DFT results

## ScAlN₂ in No. 166, under uniaxial strain of -0.8% in the [112̄0] direction
r2SCAN results
volume: 10 Å³/atom

## Sr₃AuN in No. 221
HSE06 results
lowest optical phonon at the zone centre (negative if imaginary): 42.60 cm⁻¹

## Heusler HfPd2Sn in Fm-3m, -0.8% biaxial strain in the (001) plane
BEEF-vdW results
calculated band gap: 0.0 eV

## NiCuSb₂ in No. 164, (112̄0) biaxial strain, ε = +1%
SCAN+rVV10 results
density of states within about 0.2 eV of the Fermi level: 0.357 states/eV per atom
mean Fermi velocity: 7.762 10⁵ m/s
energy relative to the unstrained cell: 1.514 meV/atom
mean in-plane stress, positive in tension: 1.605 GPa

## LiAgAl₂Se₄ in No. 121, +3.6% [110]/[001] shear strain
DD-RSH-CAM results
calculated smallest direct gap: 3.145 eV

## Mn₃Ga₂Al in No. 65, +4.5% [010]/[001] shear strain
LDA results
density of states within about 0.2 eV of the Fermi level: 0.554 states/eV per atom
spin polarisation near the Fermi level: -29.79 %
largest spin moment on one atom: 2.382 μB

## HfNbBN in No. 160, using the HfNbCN cell parameters
r2SCAN results
density of states within about 0.2 eV of the Fermi level: 0.337 states/eV per atom
mean Fermi velocity: 6.011 10⁵ m/s
Drude plasma energy (mean over directions): 5.616 eV
Drude plasma energy (in the basal plane): 5.703 eV
Drude plasma energy (along c): 5.440 eV
resistivity times mean free path, ρλ (mean over directions): 10.15 10⁻¹⁶ Ω m²

## lithium hydrogen selenide (LiHSe) in No. 9, under uniaxial strain of -0.8% in the [001] direction
r2SCAN results
calculated band gap: 3.2 eV

## CuAg₂C₃N₃S₃ in No. 8, (001) biaxial strain, ε = +2.4%
BEEF-vdW results
volume: 23 Å³/atom

## zinc-blende cobalt mononitride, at 12 GPa
HSE06 results
remark: without LO-TO splitting
highest zone-center phonon: 714 cm-1

## BaAl₂PtAu in No. 107
optB88-vdW results
density of states within about 0.2 eV of the Fermi level: 0.580 states/eV per atom

## Y₂Rh₂Cu in No. 71
r2SCAN results
volume: 19 Å³/atom

## Ge3Si2C in I-4m2, -1% biaxial strain in the (001) plane
PBEsol+D3(BJ) results
density of states within about 0.2 eV of the Fermi level: 0.051 states/eV per atom

## ZnCd₃S₂Te₂ in No. 42
mBJ results
electron effective mass: 0.20 m_e

## CsIrS₂ in No. 166
r2SCAN results
lattice constant a: 3.762 Å
lattice constant c: 21.93 Å
density: 7.212 g/cm³
mean distance to the nearest neighbour: 2.662 Å

## MgNiP in No. 187
PBEsol results
bulk modulus: 106 GPa

## scandium(III) selenide (Sc₂Se₃) in No. 71
PBEsol results
elastic Debye temperature: 311.1 K

## In4AlPAs4 in Imm2, +1% uniaxial strain along [100]
PBEsol results
lowest optical phonon at the zone centre (negative if imaginary): 44.26 cm⁻¹

## CaBiS₂Br in No. 12, (010) in-plane biaxial strain of +3%, no out-of-plane cell relaxation
r2SCAN results
static dielectric constant: 18

## TaRh in No. 51, using the MoRh cell parameters
HSE06 results
remark: without LO-TO splitting
highest zone-center phonon: 257 cm-1

## Y₃LuCo₄ in No. 8, at 2.5 GPa
PBEsol results
lowest optical phonon at the zone centre (negative if imaginary): 90.05 cm⁻¹

## Pt₅Zn in No. 123
LAK results
formation energy: -0.2 eV/atom

## KAuP2 in Cm
B3PW91 results
calculated smallest direct gap: 2.039 eV

## PdPtCl₆ in No. 148
rev-vdW-DF2 results
lowest optical phonon at the zone centre (negative if imaginary): 104.1 cm⁻¹

## indium monosulfide (InS) in No. 160, (0001) biaxial strain, ε = -3.6%
r²SCAN+D4 results
energy relative to the unstrained cell: 23.97 meV/atom
mean in-plane stress, positive in tension: -4.146 GPa

## AgMnInTe₃ in No. 1, (100) biaxial strain, ε = -3%
PBEsol+DMFT results
largest lasting moment of a d shell in the paramagnet: 4.784 μB
largest instantaneous moment of a d shell: 4.807 μB

## BaSr₂S₃ in No. 71
HSEsol results
volume: 28 Å³/atom

## NaAgCdSiTe₄ in No. 82
r2SCAN results
remark: doubtful
hole mass (harmonic mean over directions): 0.523 m_e

## Ca₂N₂S in No. 15
HSE06 results
remark: without LO-TO splitting
highest zone-center phonon: 1629 cm-1

## tetracobalt nitride (Co₄N) in No. 221, under uniaxial strain of +1% in the [111] direction
PBEsol results
density of states within about 0.2 eV of the Fermi level: 1.324 states/eV per atom
spin polarisation near the Fermi level: -79.03 %
largest spin moment on one atom: 1.929 μB
energy relative to the unstrained cell: 0.740 meV/atom
uniaxial stress, positive in tension: 2.370 GPa
experimental value: Co4N (Pm-3m): ordered moment = 1.48 μB (film, for Co, 300 K, XMCD)

## Sr₂IrCu in No. 160
SCAN+rVV10 results
formation energy: -0.2 eV/atom

## Ag₂InBSe₄ in No. 82
DD-r²SCANH results
calculated smallest direct gap: 1.768 eV